Simulation summary

Task: estimate the optB86b-vdW result for Nb2Hf2GeSi (P4mm).
Answer: atomic volume 18 Å^3/atom

Q: What does LDA give for Ga2TeS (P-3m1)?
A: The atomic volume is 25 Å^3/atom.

Q: What does LDA give for rhombohedral La-Pd-Ga compound LaPd2Ga (R-3m)?
A: The atomic volume is 20 Å^3/atom.

Q: What does r2SCAN give for monoclinic Cd5MgS4TeSe (Cm)?
A: The atomic volume is 27 Å^3/atom.

Q: What does GFN1-xTB (tight binding) give for trigonal Ti2W2S7Se (P3m1) (+3% biaxial strain in the (0001) plane) (remark: doubtful: it relaxed to a cell whose proportions differ from the given one's by over 8%)?
A: The atomic volume is 18 Å^3/atom.

Task: estimate the r2SCAN result for rhombohedral Mg7S2Se3Te2 (R3m) (+1% biaxial strain in the (0001) plane).
Answer: atomic volume 28 Å^3/atom

Q: What does PBEsol give for rhombohedral Cd3MgS2Se2 (R3m)?
A: The atomic volume is 20 Å^3/atom.

Q: What does PBEsol give for orthorhombic Sc2HfN2 (scandium hafnium nitride) (Immm)?
A: The atomic volume is 14 Å^3/atom.

Q: What does HISS+SOC give for NaCuInGaTe4 (I-4)?
A: The atomic volume is 32 Å^3/atom.

Task: estimate the r2SCAN result for thortveitite-type In2Ge2O7.
Answer: atomic volume 13 Å^3/atom
In experiments on it, the volume is 12.73 Å³/atom (300 K, diffraction).

Task: estimate the r2SCAN result for rhombohedral BeCd2Zn5S8 (beryllium cadmium zinc sulfide) (R3m).
Answer: atomic volume 20 Å^3/atom

Task: estimate the r2SCAN result for rhombohedral AlGa3P2Sb2 (R3m).
Answer: atomic volume 25 Å^3/atom

Task: estimate the CHGNet 0.3.0 (machine-learned potential) result for cubic antiperovskite SnCa3O (+0.75% biaxial strain in the (111) plane).
Answer: atomic volume 23 Å^3/atom
In the lab, unstrained SnCa3O (Pm-3m) shows a volume of 22.59 Å³/atom (diffraction).

Task: estimate the PBEsol result for rhombohedral RbBa2AgBr6 (rubidium barium silver bromide) (R3).
Answer: atomic volume 38 Å^3/atom

Task: estimate the MACE-MPA-0+D3(BJ) (machine-learned potential) result for downeyite (SeO2) (-1% biaxial strain in the (001) plane).
Answer: atomic volume 15 Å^3/atom
Experiment gives unstrained SeO2 (P42/mbc) a volume of 14.75 Å³/atom (286 K, diffraction).

Q: What does HSE06 give for monoclinic Nb-V-Cr compound Nb3V2Cr (P2/m)?
A: The atomic volume is 15 Å^3/atom.

Task: estimate the PBEsol+D4 result for hexagonal LiICl2 (P63/mmc).
Answer: atomic volume 26 Å^3/atom

Q: What does rVV10 give for orthorhombic SiS2?
A: The atomic volume is 24 Å^3/atom.
Experimentally, it has a volume of 24.65 Å³/atom (diffraction).

Q: What does HSE06 give for rhombohedral Cs3KPb4O6 (cesium potassium lead oxide) (R3)?
A: The atomic volume is 27 Å^3/atom.

Q: What does r2SCAN+rVV10 give for tetragonal SiBr4 (I-42m) (at 1 GPa)?
A: The atomic volume is 30 Å^3/atom.
As measured, SiBr4 (P21/c) at ambient pressure has a volume of 33.91 Å³/atom (147 K, diffraction).

Task: estimate the r2SCAN result for orthorhombic CrNbHfN3 (chromium niobium hafnium nitride) (Imm2).
Answer: atomic volume 11 Å^3/atom

Task: estimate the r2SCAN result for SrPdH6 (R-3m) (-1.5% uniaxial strain along [0001]).
Answer: atomic volume 10 Å^3/atom

Q: What does PBEsol give for cubic Y-Au compound YAu5 (F-43m)?
A: The atomic volume is 19 Å^3/atom.

Q: What does HSE06 give for Sr2Ge4Sb3As (Cm)?
A: The atomic volume is 27 Å^3/atom.

Task: estimate the SCAN+rVV10 result for rhombohedral Cr3N2 (chromium nitride) (R-3m) (-2.4% uniaxial strain along [1-100]).
Answer: atomic volume 9 Å^3/atom

Task: estimate the B3LYP result for rhombohedral KLi2As (potassium lithium arsenide) (R3m).
Answer: atomic volume 26 Å^3/atom

Task: estimate the MACE-MPA-0 (machine-learned potential) result for orthorhombic Zn-Ru-Ga compound ZnRuGa (Cmcm).
Answer: atomic volume 14 Å^3/atom

Q: What does vdW-DF2 give for monoclinic K4Pb2Bi3Sb (potassium lead bismuth antimonide) (Cm)?
A: The atomic volume is 47 Å^3/atom.

Q: What does TM give for cubic Zr-Ir-In compound ZrIr2In (Fm-3m)?
A: The atomic volume is 17 Å^3/atom.

Q: What does Stillinger-Weber (force field) give for tetragonal ordered HgSe0.4Te0.6 (I-4m2)?
A: The atomic volume is 31 Å^3/atom.

Q: What does r2SCAN give for LaPbSbO6 (P312)?
A: The atomic volume is 15 Å^3/atom.

Task: estimate the PBEsol result for PtNi5 (P-6m2) (+0.75% biaxial strain in the (0001) plane).
Answer: atomic volume 12 Å^3/atom